Mo5Hf in P4/mmm by HSE → computed VBM–CBM gap 0.00 eV
Ga2PAs in R-3m by r²SCAN → computed VBM–CBM gap 0.69 eV [lab value: Ga2PAs (alloy, F-43m): band gap 2.0 eV (300 K)]